{"formula": "triclinic Cu5Sn4", "sg": "P1", "xc": "r²SCAN", "shear modulus [GPa]": 37, "Young's modulus [GPa]": 98}
{"formula": "monoclinic Ga2AlP3HCl", "sg": "C2/m", "xc": "r2SCAN+rVV10", "density [g/cm³]": 3.06, "energy above competing phases [meV/atom]": 17, "cohesive energy [eV/atom]": 3.69}
{"formula": "Hf9C4N6", "sg": "Cmcm", "xc": "r²SCAN", "shear modulus [GPa]": 140, "Young's modulus [GPa]": 351}
{"formula": "orthorhombic TaCoGe", "sg": "Pnma", "xc": "r²SCAN", "formation energy [eV per atom]": -0.36}
{"formula": "millerite (nickel(II) sulfide)", "case": "non-spin-polarized", "xc": "r²SCAN", "volume [Å³ per atom]": 13.6, "measured": "NiS (R3m): volume = 13.96 Å³/atom (diffraction)"}
{"formula": "Ta3Nb2O11ClF", "sg": "P1", "case": "scheme: MBD-FI, parts: layers", "xc": "HSE06+MBD-FI (on r2SCAN+D4's structures)", "exfoliation energy in HSE06+MBD-FI [meV/Å²]": 7.0}
{"formula": "rhombohedral Sr4VO6", "sg": "R-3c", "xc": "r²SCAN", "density [g/cm³]": 5.16, "cohesive energy [eV/atom]": 5.59}
{"formula": "rhombohedral ordered K1.75Li0.25Pb2O3", "sg": "R3", "xc": "r²SCAN", "formation energy [eV per atom]": -1.40}